Computed values

| Crystal | Symmetry | System | Functional | Remark | Result | lab value |
|---|---|---|---|---|---|---|
| cubic LuIn3 | Pm-3m, no. 221 | - | PBEsol+SOC | - | N(E) within ~0.2 eV of EF 0.427 states/eV per atom | - |
| orthorhombic PtNiGeSi | Pmc21, no. 26 | - | DFT (PBEsol) | - | volume 14.0 Å³ per atom | - |
| tetragonal BaYMn2O5 | P4/mmm, no. 123 | uniaxial strain ∥ [001]: +2.4% | LDA (VWN) | not the ground state | magnetic moment 0.86 μB/atom | unstrained BaYMn2O5 (P4/nmm): saturation moment per atom 0.1056 μB (powder, magnetization) |
| monoclinic SnCl4 | P2/c, no. 13 | - | PBE+D3(BJ) | - | static εr 7.7 | - |